Calculations on ordered In0.6Ga0.4As0.8P0.2 (Cm, no. 8) with MACE-MPA-0 (machine-learned potential) yield a Voigt–Reuss–Hill shear modulus of 25.59 GPa, a polycrystalline Young's modulus (Hill) of 66.87 GPa, a maximum phonon frequency at Γ (simulation cell) of 310.4 cm^-1, an excess enthalpy over a mechanical mixture of Imm2 Ga5As4P and Imm2 In5As4P of 18.42 meV atom⁻¹, a polycrystalline Poisson's ratio ν (Hill average) of 0.307 and an empirically predicted hardness HV of 3.864 GPa.
With HSE, we obtain for Tl2NaIrF6 (Fm-3m, no. 225) a cell volume per atom of 16.1 Å3/atom.
With HISS, we obtain for TaAg2 (Cmcm, no. 63) a calculated VBM–CBM gap of 0.00 eV.
With GGA-PBEsol, we obtain for isoferroplatinum (FePt3) (+1.6% biaxial strain in (001), no Poisson relaxation) (remark: not the ground state) a minimum optical phonon frequency ω_min at the Γ point (imaginary modes negative) of 97.29 cm^-1.
With HSE06+D3(BJ), we obtain for 1T-HfS2 a calculated VBM–CBM gap of 1.85 eV. Experimentally, HfS2 (P-3m1) has a band gap of 2.06 eV (an indirect gap, at 20 K, by optical transmittance and thermoreflectance, on a single crystal).
Calculations on AlGe (P-1) with MS0 (remark: doubtful: it includes the strain energy of another functional's geometry) yield a ΔEf of 0.00 eV per atom.
With MACE-MPA-0 (machine-learned potential), we obtain for In3Al3P2As4 (P3m1, no. 156) (remark: without LO-TO splitting) a top zone-centre optical mode of 398 cm^-1.
Calculations on TiS (P63/mmc) (-2.4% biaxial strain in the (10-10) plane, other dimensions held) with r²SCAN yield a mean NN distance of 2.431 Å, a shortest bond length from S to its first coordination sphere of 2.431 Å and a maximum distance from S to its first-shell neighbors of 2.441 Å.
With GGA-PBEsol, we obtain for BaAuIn3 (I4mm, no. 107) a minimum optical phonon frequency ω_min at the Γ point (imaginary modes negative) of 44.09 cm^-1, a phonon resistivity ρph perpendicular to c at T = 300 K of 16.03 μΩ cm, a phonon contribution to the c-axis resistivity at 300 K of 22.45 μΩ cm, an EPC constant λ of 0.413 and a conduction-electron mean free path at 300 K of 9.249 nm.
Calculations on Cs2RbNi3H9 (R-3m, no. 166) with r2SCAN+rVV10 yield a ΔEf of -0.13 eV per atom.
Calculations on LaYAl2In2 (P-3m1) with DFT-LDA (remark: doubtful: it includes the strain energy of another functional's geometry) yield a ΔEf of -0.52 eV per atom.
Calculations on ordered PbGe0.5Sn0.5 (Pmm2, no. 25) with rev-vdW-DF2 yield a ΔEf of 0.24 eV per atom.
With DFT-LDA, we obtain for K2SeO3 (P-3m1, no. 164) a cell volume per atom of 17.7 Å3/atom.
Calculations on CaCu2AlS4 (I-42m) with GGA-PBEsol yield a ΔEf of -0.96 eV per atom.
With HSE, we obtain for Mg2GeO4 (Cmc21, no. 36) a calculated VBM–CBM gap of 5.29 eV. Experiment gives Mg2GeO4 (spinel, Fd-3m) an optical gap of 5.1 eV (film, spectroscopic ellipsometry).
With GGA-PBEsol, we obtain for Sr6Te5Se (C2/m, no. 12) a bulk modulus of 37 GPa.
With mBEEF, we obtain for Hf2Zr2Al3 (P6/mmm, no. 191) an average DOS within approximately ±0.2 eV of the Fermi level of 0.471 states/eV per atom.
With GGA-PBEsol, we obtain for Pb2OSe (I-42d, no. 122) (remark: without LO-TO splitting) a top zone-centre optical mode of 276 cm^-1.
Calculations on Mg2La3Zn (Cmmm, no. 65) with PET-OMat-S (machine-learned potential) yield a ΔEf of -0.18 eV per atom.
With r²SCAN, we obtain for CaIn2SiGe (C2/m) a minimum optical phonon frequency ω_min at the Γ point (imaginary modes negative) of 52.08 cm^-1.
With GGA-PBEsol, we obtain for NbZnIn2 (P4/mmm) a C13 of 102.1 GPa, a C33 of 142.0 GPa, a C44 of 62.52 GPa, a Drude plasma energy ħω_p averaged over directions of 5.025 eV, a ħω_p,ab of 5.004 eV and a bare c-axis plasma frequency ωp,c of 5.065 eV.
Calculations on Li3Ti3Ir3Sn2Si (Imm2, no. 44) with WC yield a calculated VBM–CBM gap of 0.97 eV.
Calculations on Ga5InN6 (P3m1, no. 156) with GGA-PBEsol (remark: doubtful) yield a static relative permittivity of 11.6.
Calculations on half-Heusler YPdSb (F-43m, no. 216) with r2SCANh yield a cell volume per atom of 23.5 Å3/atom.
Calculations on Li9NSe3 (Pm-3m, no. 221) with r²SCAN yield a hole eff. mass (directional harmonic avg.) of 0.832 mₑ.
Calculations on Hf3Si (Pm-3m, no. 221) (fixed Ti3Si cell) with GGA-PBEsol yield an average DOS within approximately ±0.2 eV of the Fermi level of 0.836 states/eV per atom, an average electron speed at the Fermi level of 4.551 10⁵ m/s, a Drude plasma energy ħω_p averaged over directions of 6.257 eV and an orientation-averaged ρλ product of 6.758 10⁻¹⁶ Ω m².
With MACE-MPA-0 (machine-learned potential), we obtain for BaFeRhP2 (I-4m2, no. 119) a cell volume per atom of 19.3 Å3/atom.
Calculations on ordered Hg0.5Mg0.5Se0.75Te0.25 (P-4m2, no. 115) (under biaxial strain of +1.6% in the (100) plane) with HSE yield a c of 12.33 Å, a theoretical density of 5.679 g/cm^3, a mean NN distance of 2.658 Å, a shortest bond length from Hg to its first coordination sphere of 2.700 Å, a maximum distance from Hg to its first-shell neighbors of 2.818 Å and a (100) out-of-plane strain of -1.382 %.
Calculations on BaTiN2 (I-42d) (at 10 GPa) with PET-MAD-S 1.6 (machine-learned potential) yield a cell volume per atom of 15.6 Å3/atom.
Calculations on Ti3MoGe2 (P2/m, no. 10) with GGA-PBEsol yield a calculated VBM–CBM gap of 0.00 eV.
With HISS+SOC, we obtain for chalcopyrite CuGaTe2 (uniaxial strain ∥ [100]: +3%, transverse dimensions constant) (remark: without LO-TO splitting) a top zone-centre optical mode of 209 cm^-1.
Calculations on MnP-type WP (Pnma) (+4.5% biaxial strain in the (001) plane) with SCAN yield a calculated VBM–CBM gap of 0.00 eV. Experiment gives unstrained WP (B31, Pnma) a band gap of 0 eV (a metal, no gap).